Calculated properties

SCAN+rVV10 run on tetragonal PtIn2 (space group I4/mcm, tetragonal) finished: volume = 19.8 Å³ per atom; vs expt.: PtIn2 (Fm-3m): volume = 21.37 Å³/atom (diffraction)
LDA run on ZrB2C (space group R-3m) finished: volume = 9.6 Å³ per atom
PBEsol run on monoclinic Cu3Co4Ag (space group Cm, monoclinic) finished: volume = 11.6 Å³ per atom
r2SCAN run on trigonal InAlPAs (space group P3m1, trigonal) finished: volume = 24.2 Å³ per atom
PBEsol run on RuCoAg2Al6 (space group P3m1) finished: volume = 15.7 Å³ per atom
r2SCAN run on Ga5As2Sb3 (space group I-4m2), +1.6% uniaxial strain along [110] finished: volume = 26.5 Å³ per atom
LDA run on NbWMoS6 (space group P3m1) finished: volume = 17.1 Å³ per atom
SevenNet-l3i5 (machine-learned potential) run on TiWO5 (space group Amm2), -1% biaxial strain in the (010) plane finished: volume = 13.2 Å³ per atom